Computed values

Ti2Ru3IrAl2 (P4/mmm, #123), neutral Ti-on-Ru antisite (next to 8 Ti), 32-atom cell, from the pure elements
functional: PET-OMat-S (machine-learned potential)
formation energy E_f: 1.78 eV

Ti8TaWCo6 (I4/mmm, #139)
functional: EAM (force field)
average volume per atom: 15.0 Å³ per atom

C40 TaSi2 (P6422), Au substituting for Ta, 11.1% Au
functional: r2SCAN
N(E) within ~0.4 eV of E_F: 0.285 states/eV per atom

MnCo5(1 0 1) surface (P4/mmm, #123), 4.7 Å film
functional: PBEsol+DMFT
largest paramagnetic-state d-shell local moment at long times: 3.572 μ_B
maximum short-time (τ = 0) d-shell moment: 3.722 μ_B

SrBi2O4 (C2/m, #12), substitutional Lu on the Sr site, 1 in 4
functional: HSE06+D3(BJ)
calculated maximum bandgap in the neighbourhood of the Fermi energy: 3.272 eV
calculated energy separation between the highest filled and lowest empty states: 0.000 eV

Y3BiO6 (R-3, #148), substitutional Ge on the Bi site (site 2 of 2), 1 in 4
functional: r2SCAN
cell spin magnetic moment: 1 μ_B
maximum site-projected spin moment: 0.271 μ_B

Rh5Cu(1 1 0) surface (P4/mmm, #123), 7.6 Å film
functional: r2SCAN+rVV10+SOC
N(E) within ~0.2 eV of E_F: 1.680 states/eV per atom

CrF5 (C2/c, #15), neutral F vacancy defect (site 3 of 3), 36-atom cell
functional: HSE03
remark: doubtful
calculated maximum bandgap in the neighbourhood of the Fermi energy: 1.527 eV

Nb3Se4 (P63/m)
functional: HSE06
N(E) within ~0.4 eV of E_F: 0.271 states/eV per atom

Zr2MoCu(1 1 0) surface (P4/mmm, #123), 9.4 Å film
functional: LDA
remark: doubtful: it includes the strain energy of another functional's geometry
surface energy: 2.08 J m⁻²

Nb4VGa3 (I4/mcm), (101) surface, 4.4 Å film
functional: r2SCAN
surface energy: 2.13 J m⁻²

ordered Cs0.5K1.5MgPb (Pm, #6)
functional: AM05
remark: doubtful: it includes the strain energy of another functional's geometry
E_form: -0.08 eV atom⁻¹

Mg3Pd2In (P4/mmm), (110) surface, 6.6 Å film
functional: HISS
remark: doubtful: it includes the strain energy of another functional's geometry
surface energy: 0.96 J m⁻²

SnW2MoS8 (Pmm2, #25)
functional: r2SCAN+D3(BJ)-ATM
N(E) within ~0.4 eV of E_F: 0.188 states/eV per atom

chalcopyrite ZnSnAs2 (I-42d)
functional: r2SCAN
calculated maximum bandgap in the neighbourhood of the Fermi energy: 0.332 eV
calculated energy separation between the highest filled and lowest empty states: 0.332 eV
measured: band gap = 0.59 eV (single crystal)

BiSb5Te9 (P3m1), neutral Bi-on-Sb antisite (site 1 of 5), 45-atom cell
functional: r2SCAN+D3(BJ)
mean outward NN displacement Δr around the defect: 0.057 Å
displacement d_max of the most displaced host atom: 0.084 Å

vacancy-ordered double perovskite Cs2TeBr6 (Fm-3m, #225), neutral Br vacancy defect, 36-atom cell, from the pure elements
functional: r2SCAN+D4
formation energy E_f: 1.83 eV

TaW3S5Se3 (P3m1, #156), substitutional Mo on the W site (site 1 of 3), 1 in 9
functional: MACE-MPA-0 (machine-learned potential)
remark: doubtful: it includes the strain energy of another functional's geometry
substitution energy E_sub: -0.20 eV

MgHg5SeTe5 (P1, #1), substitutional Sb on the Te site (site 2 of 5), 1 in 15
functional: MACE-MPA-0+D3(BJ) (machine-learned potential)
substitution energy E_sub: 0.73 eV

Nb4BSi (P4/mcc), (101) surface, 7.6 Å film
functional: MGGAC
N(E) within ~0.2 eV of E_F: 0.699 states/eV per atom

CsCuBr3(1 0 0) surface (I4/mmm, #139), 14.6 Å film
functional: LDA
ionization potential: 5.99 eV

CrNiGe (Cmcm, #63), neutral Ni-on-Cr antisite, 24-atom cell, from the pure elements
functional: r2SCAN
remark: doubtful
formation energy E_f: -0.05 eV

TaIr2Cu (P4/mmm), Hf substituting for Ta, 1 in 8
functional: r2SCAN+SOC
remark: doubtful: it includes the strain energy of another functional's geometry
substitution energy E_sub: -1.06 eV

ordered Mg0.375Cd0.375Zn0.25S (P-4, #81), neutral Zn self-interstitial, 32-atom cell, from the pure elements
functional: HSE06
remark: doubtful: it includes the strain energy of another functional's geometry
formation energy E_f: 3.05 eV